Calculated properties

A-type Y2O3 in P-3m1
functional: LAK
volume: 13.9 Å³ per atom
lab value: Y2O3 (Ia-3): volume = 14.87 Å³/atom (diffraction)

Sc4CdPb in P-6m2
functional: GGA-PBEsol
DOS within ~0.2 eV of EF: 1.397 states/eV per atom

orthorhombic AlGa3P3Sb in Pmm2, keeping the Ga3AlAs3Sb lattice
functional: LDA
theoretical energy gap: 0.28 eV

tetragonal Bi2AlGa in P-4m2
functional: WC
K0: 43 GPa

κ-Al2O3, ε_biax = +1% in the (001) plane
functional: r²SCAN
length of lattice vector a: 4.885 Å
unit cell dimension b: 8.394 Å
length of lattice vector c: 8.876 Å
ρ_calc: 3.722 g/cm^3
⟨dNN⟩: 1.803 Å
minimum distance from O to its nearest neighbors: 1.749 Å
lab value: Al2O3 (Pna21): a = 4.844, b = 8.33, c = 8.955 Å (diffraction, on the paper's own axes); unstrained Al2O3 (κ, Pna21): density = 3.72 g/cm³

monoclinic ReMo3S8 in Pm, ε_biax = -0.8% in the (001) plane
functional: PBE+D3(BJ)
theoretical energy gap: 0.00 eV

α2-AlTi3, ε_biax = -2.25% in the (0001) plane
functional: GGA-PBE
volume: 16.1 Å³ per atom
lab value: unstrained AlTi3 (P63/mmc): volume = 16.72 Å³/atom (300 K, diffraction)

Ti2Ni2GeSi3 in Pm, +2% uniaxial strain along [100]
functional: r2SCAN+rVV10
DOS within ~0.2 eV of EF: 0.577 states/eV per atom